DFT results

PBEsol predicts that hexagonal scandium cobalt lead germanide Sc3CoPb3Ge2 (space group P-62m, No. 189) has a V/N of 20.6 Å3/atom.
r2SCAN predicts that orthorhombic intermetallic RuNiCu5Al (space group Pmm2, No. 25) (at 4 GPa) has a V/N of 11.7 Å3/atom.
PET-OMat-S (machine-learned potential) predicts that cubic scandium iridium cobalt germanide ScIrCoGe (space group F-43m, No. 216) has a V/N of 14.6 Å3/atom.
r2SCAN gives Sc4Ag2PdAl (space group R-3m) a V/N of 19.3 Å3/atom.
MS-PBEl predicts that hexagonal intermetallic Sc3Ir2Ag3 (space group P-62m, No. 189) has a V/N of 18.5 Å3/atom.
MS1 gives tetragonal Ba2TiGeO6 (space group P4/mmm, No. 123) a V/N of 12.5 Å3/atom.
PBEsol predicts that tetragonal Ca4Ir4Ga2SiGe (space group I4mm, No. 107) has a V/N of 20.1 Å3/atom.
AM05 gives cubic rhodium (Rh) (space group Fm-3m, No. 225) a V/N of 13.4 Å3/atom. Measurements on it find a volume of 13.75 Å³/atom (diffraction).